Simulation summary

[HISS] Sc₄ZrN₄ (I4/m, #87), (100) surface, 10.7 Å film: work function = 2.27 eV
[LDA] Pd₃S₂ (R32, #155), (101̄1) surface, 8.7 Å film: work function = 5.16 eV
[HSE06] FeNb2S6, P substituting for S (site 1 of 3) in a sheet, 1 in 18 (remark: doubtful: this k-mesh is coarse for a metal): work function = 5.72 eV
[LDA] SiTe (silicon monotelluride) (R3̄m, #166), two-dimensional (2D) nanosheet, 3 layers (remark: doubtful): work function = 4.14 eV
[r2SCAN] Au₅Zn₄Al (P4/mmm, #123), (110) surface, 6.7 Å film: work function = 4.69 eV
[LDA] YScIr (P6̄2m, #189), (101̄0) surface, 18.3 Å film: work function = 3.14 eV
[HSE06] VRh₃ (Pm3̄m, #221), (311) surface, 5.7 Å film: work function = 4.34 eV
[r2SCAN+rVV10] GeSeTe (Pmm2), sheet, 2 layers (remark: doubtful): work function = 4.70 eV
[BEEF-vdW] Ag₈Cu, film with its surfaces parallel to the (100) planes, about 9 Å thick ({731} on the underlying cubic axes), with Zn for the outermost Ag: work function = 4.30 eV
[OFR2] V5Al2 (C2/m), (100) surface, 9.1 Å film: work function = 3.87 eV
[PBEsol] Y2C (Fd-3m), (001) surface, 7.7 Å film: work function = 2.84 eV [lab value: Y2C (R-3m): work function = 2.9 eV (polycrystal, photoelectron spectroscopy)]
[HSE06] ScNi₂P₂ (I4/mmm, #139), (100) surface, 5.6 Å film: work function = 4.34 eV